Computed values

[r2SCAN meta-GGA] CuCsF4 in No. 127: theoretical least direct gap = 1.08 eV
[r2SCAN meta-GGA] gamma-iron(III) oxide-hydroxide in No. 63: formation energy = -1.38 eV/atom; vs experiment: formation enthalpy -549.6 kJ/mol (powder, 298.15 K, acid-solution calorimetry)
[r2SCAN+rVV10] SrHgSn in P63/mmc: volume = 30.0 Å³/atom
[DFT (PBE)] FeU2Sb4 in No. 115: volume = 24.2 Å³/atom
[r2SCAN meta-GGA] Fe2CoPd in Fm-3m: density = 8.97 g/cm³, cohesive energy = 4.55 eV/atom, states at Fermi level = 1.277 per eV per atom
[DFT (PBE)] sodium aluminium hydride (NaAlH4) in No. 2: volume = 17.1 Å³/atom; vs experiment: NaAlH4 (I41/a): volume 11.92 Å³/atom (diffraction)
[r2SCAN+U] CoZrF6 in P-1: density = 3.67 g/cm³, energy above competing phases = 20 meV/atom
[r2SCAN meta-GGA] Al4Cu8Ni5Gd2 in No. 12: density = 7.85 g/cm³, energy above competing phases = 72 meV/atom, cohesive energy = 4.37 eV/atom, states at Fermi level = 0.48 per eV per atom
[r2SCAN+rVV10] SnLaF7 in No. 59: density = 5.26 g/cm³, energy above competing phases = 45 meV/atom, cohesive energy = 5.04 eV/atom
[HSE06 hybrid DFT] Th2SiTe2 in P-3m1: theoretical band gap = 0.19 eV
[r2SCAN meta-GGA] Ta5Sb4 in No. 87: bulk modulus = 112 GPa
[r2SCAN+rVV10] KBOS in Cc: net magnetic moment = 0.00 μB/atom